Computed values

| crystal | symmetry | system | expt. | theory | result |
|---|---|---|---|---|---|
| SbSF | No. 62 | - | - | DFT (r2SCAN) | average volume per atom 22.8 Å³/atom |
| A-Nd2O3 | - | - | Nd2O3 (P321): volume = 15.35 Å³/atom (diffraction) | DFT (r2SCAN) | average volume per atom 15.5 Å³/atom |
| Tl4V2O7 | No. 164 | - | - | r2SCAN+rVV10 | me* 1.77 m₀ |
| KCoO2 | P63/mmc | - | - | DFT (r2SCAN) | E_form -1.42 eV per atom |
| ScI2 | No. 164 | - | - | r2SCAN+rVV10, from the optical spectrum | Drude plasma frequency 2.73 eV |
| NaAgAs2S4 | P1 | gap: HSE06, wavelength: 589, thickness: 500 | - | PBE with spin-orbit coupling, by independent particles and with the shift to HSE06's gap | independent-particle electronic dielectric constant ε∞ with SOC 8.62 |
| Ba2CdSi2O7 | No. 113 | - | - | DFT (r2SCAN) | DOS effective mass of electrons mde 0.49 m₀; lightest principal electron mass 0.45 m₀; electron effective mass in the heaviest direction 0.60 m₀; energy separation to the next conduction band at the CBM 1.74 eV; valence-band DOS effective mass 2.94 m₀; lowest hole effective mass in any crystal direction 1.62 m₀ |
| SrMg2Cd2 | No. 139 | wavelength: 300, thickness: 10 | - | PBEsol, for the best-conducting or the mean polarisation | energy ħω_pl of the lowest plasma resonance (highest-conductivity or mean polarisation) 8.35 eV |
| HgZnI4 | I-4 | - | - | vdW-DF-cx | average volume per atom 37.8 Å³/atom |
| SiS4 | No. 122 | - | - | DFT (r2SCAN) | average volume per atom 27.2 Å³/atom |
| LaH3 | No. 225 | - | density = 5.36 g/cm³ (cubic, 298 K) | DFT (r2SCAN) | density ρ 5.42 g/cm^3; ΔE vs. competing phases 6 meV per atom |
| Li2Au2Sn | No. 166 | wavelength: 633, thickness: 10 | - | DFT (PBEsol) | smallest eigenvalue of the plasma frequency tensor 5.36 eV; principal plasma energy ratio ħω_p,mid/ħω_p,max 1; R(633 nm) 70 %; localized surface plasmon resonance quality factor −ε1/ε2 at 633 nm 0.86; lightness L* 82; a* 3 |
| HfPt2 | No. 139 | - | - | DFT (r2SCAN) | density ρ 18.33 g/cm^3; ΔE vs. competing phases 66 meV per atom; atomization energy per atom 7.02 eV per atom; D(EF) 0.51 per eV per atom |
| Mg2SnCl6 | No. 162 | - | - | vdW-DF-cx | calculated VBM–CBM gap 3.24 eV |
| LiCu3S2 | Pn-3m | - | - | DFT (r2SCAN) | magnetization M 0.00 μB per atom |
| CaGaAsF | R-3m | - | - | DFT (r2SCAN) | E_form -2.05 eV per atom |
| LuHf2Rh2Sb3 | No. 44 | - | - | DFT (r2SCAN) | shear elastic modulus 54 GPa; Young's modulus E 140 GPa |
| VSbO5 | No. 63 | - | - | DFT (r2SCAN) | average volume per atom 16.1 Å³/atom |
| NaBeSb | No. 194 | - | - | G0W0@r2SCAN | lowest direct QP gap from one-shot GW starting from r2SCAN 2.41 eV; Eg,dir − Eg (G0W0 on r2SCAN) 0.59 eV |
| ScTiPt2 | No. 225 | - | - | DFT (r2SCAN) | width of the hyperbolic energy window 0.00 eV; C* 39; lightness L* 76; a* 13; CIE b* 37; smallest eigenvalue of the plasma frequency tensor 5.84 eV |
| Tc3Ru | Pm-3m | - | - | DFT (r2SCAN) | E_form 0.04 eV per atom |
| Zn2Pd3O8 | C2/m | temperature: 300 | - | Boltzmann equation in PET-MAD, on a structure that the potential relaxed and DFT didn't | off-diagonal share of the lattice thermal conductivity at 300 K in an MLIP-based BTE calculation 1 %; four-phonon scattering fraction for heat-carrying phonons at 300 K (BTE, MLIP) 7 %; phonon mean-free-path at a normalised accumulated thermal conductivity of 0.5 at 300 K (Peierls–Boltzmann equation, ML interatomic potential) 167.8 nm |
| PtGa2Se4 | No. 10 | - | - | r2SCAN+rVV10 | E_form -0.38 eV per atom |
| LaTiTaO6 | P321 | - | - | DFT (r2SCAN) | electronic contribution to the dielectric constant 5.00; lowest Γ-point optical vibrational wavenumber -42 cm^-1; maximum zone-center phonon frequency with LO-TO splitting 812 cm^-1 |
| Cs2U2O7 | No. 12 | - | - | DFT (PBEsol) | density ρ 6.61 g/cm^3 |
| KZnSb | No. 129 | - | - | hybrid DFT (HSE06) | density ρ 4.29 g/cm^3; ΔE vs. competing phases 43 meV per atom |
| K2YScO4 | C2/m | - | - | r2SCANh | E_form -3.01 eV per atom |
| Ni5Ga3 | No. 65 | - | volume = 11.92 Å³/atom (diffraction) | DFT (r2SCAN) | average volume per atom 11.5 Å³/atom |
| MgAuGa | No. 189 | - | - | DFT (r2SCAN) | E_form -0.45 eV per atom |
| YIn2 | No. 74 | - | - | DFT (r2SCAN) | magnetization M 0.00 μB per atom |
| KNi2S3 | No. 166 | - | - | DFT (r2SCAN) | ε(0) 11.1 |
| RhHg2 | No. 225 | - | RhHg2 (P4/mmm): volume = 20.70 Å³/atom (diffraction) | DFT (r2SCAN) | average volume per atom 21.3 Å³/atom |